We ran vdW-DF-cx on BaPdP (space group P63/mmc) and found that its calculated bandgap energy is 0.00 eV.
When RuTiTaO6 (space group P42nm) is calculated with r2SCAN, the magnetic moment per atom is 0.11 μB per atom.
We ran MACE-MPA-0 (machine-learned potential) on BaCdZnBi2 (space group Cmc21) and found that its volume is 32.7 Å^3/atom.
When Sn2CdO3 (space group Pmn21) (cell parameters taken from Sn2MgO3) is calculated with r2SCAN+D3(BJ), the average distance from each atom to its closest neighbor is 2.072 Å and the average distance from the Cd site to its 3 nearest neighbors is 2.134 Å.
We ran SCAN0 on NiAs-type MgTe and found that its volume is 25.8 Å^3/atom. Experiment gives MgTe (P63mc) a volume of 33.00 Å³/atom (diffraction).
When Sc2Cu6Ge (space group C2/m) (-1.5% uniaxial strain parallel to [100]) is calculated with PBEsol, the N(E) within ~0.2 eV of EF is 0.519 states/eV per atom and the tension-positive uniaxial stress is -2.564 GPa.
We ran PBEsol on B2 NbRu and found that its volume is 15.5 Å^3/atom. In the lab, it shows a volume of 16.14 Å³/atom (diffraction).
When Li3AuI4 (space group Amm2) (cell parameters taken from Li3AgI4) is calculated with HSE06, the calculated bandgap energy is 2.70 eV.